DFT (r2SCAN) gives MgB2C2 (Pbcn, no. 60) a mean atomic volume of 9 A^3/atom.
r²SCAN+U gives NiNb2O6 (P42/mnm) a mean atomic volume of 11 A^3/atom. As measured, NiNb2O6 (Pbcn) has a volume of 11.16 Å³/atom (diffraction).
r²SCAN+rVV10 predicts that Li6Cs2Sb2Te (R-3m, no. 166) has a mean atomic volume of 28 A^3/atom.
r²SCANh gives Zn3MgTeS3 (R3m, no. 160) a mean atomic volume of 23 A^3/atom.
r²SCAN+rVV10 gives PbBa2TeO6 (C2/m, no. 12) a mean atomic volume of 16 A^3/atom.
DFT (r2SCAN) predicts that La2TeO6 (P2_1, no. 4) has a mean atomic volume of 15 A^3/atom.
r²SCAN+rVV10 gives CoGaS3 (R3m) a mean atomic volume of 18 A^3/atom.
rev-vdW-DF2 gives HgXe35 (P-6m2, no. 187) a mean atomic volume of 60 A^3/atom.
DFT (r2SCAN) predicts that Zr2Pm2O7 (Fd-3m, no. 227) has a mean atomic volume of 14 A^3/atom.
r²SCAN+U predicts that MnGaP2O8 (P-1, no. 2) has a mean atomic volume of 11 A^3/atom.
r²SCAN+U predicts that VIrSr2O6 (I4/m, no. 87) has a mean atomic volume of 12 A^3/atom.
DFT (r2SCAN) predicts that WZr15N16 (Cmmm, no. 65) has a mean atomic volume of 12 A^3/atom.
r²SCAN+rVV10 predicts that AgMg3PdVO12P2 (C2/c, no. 15) has a mean atomic volume of 11 A^3/atom.
DFT (r2SCAN) gives cubic sodium tungsten bronze W4Na3O12 (Im-3, no. 204) a mean atomic volume of 12 A^3/atom.
r²SCAN+U gives Cu2Mn2Mo3O12 (P212121) a mean atomic volume of 13 A^3/atom.
DFT (r2SCAN) predicts that BeZn2HgTe4 (I-42m, no. 121) has a mean atomic volume of 28 A^3/atom.
DFT (r2SCAN) gives Mo4VTa (Cmmm, no. 65) a mean atomic volume of 16 A^3/atom.
HSE06+D3 predicts that Sn6Ga2Hg3I14Br2Cl8 (P-1, no. 2) has a mean atomic volume of 36 A^3/atom.
DFT (r2SCAN) gives Sc5Ge2S3 (Cmmm, no. 65) a mean atomic volume of 18 A^3/atom.
r²SCAN+rVV10 gives W5Ba7O21 (P-3m1, no. 164) a mean atomic volume of 14 A^3/atom.
HSE06+D3 predicts that SnCdTe2 (R3m, no. 160) has a mean atomic volume of 33 A^3/atom.
DFT (r2SCAN) predicts that AgCa2N (R-3m, no. 166) has a mean atomic volume of 21 A^3/atom.
DFT (r2SCAN) predicts that TaNb2MoIr2Pt6 (Pmm2) has a mean atomic volume of 15 A^3/atom.
DFT (r2SCAN) predicts that Sc3ZrO6 (P21/m) has a mean atomic volume of 11 A^3/atom.
DFT (r2SCAN) gives SnTe (Pnma) a mean atomic volume of 33 A^3/atom. In experiments on SnTe (Fm-3m), the volume is 31.45 Å³/atom (diffraction).
DFT (r2SCAN) gives NaGdAg3Ir3S8O32 (C2, no. 5) a mean atomic volume of 13 A^3/atom.
DFT (r2SCAN) gives NbNaTeO6 (R3, no. 146) a mean atomic volume of 12 A^3/atom.
r²SCAN+D4 gives Bi3O2S2I (P4nc, no. 104) a mean atomic volume of 23 A^3/atom.
DFT (r2SCAN) gives NbCd2Li3O6 (Fddd, no. 70) a mean atomic volume of 11 A^3/atom.
DFT-PBEsol predicts that ThLa6CaC10 (P2/m, no. 10) has a mean atomic volume of 19 A^3/atom.
r²SCAN+rVV10 predicts that RaCl2 (Fm-3m, no. 225) (spin-paired calculation) has a mean atomic volume of 35 A^3/atom.
hybrid DFT (HSE06) gives ScAgSi2O6 (C2/c, no. 15) a mean atomic volume of 12 A^3/atom.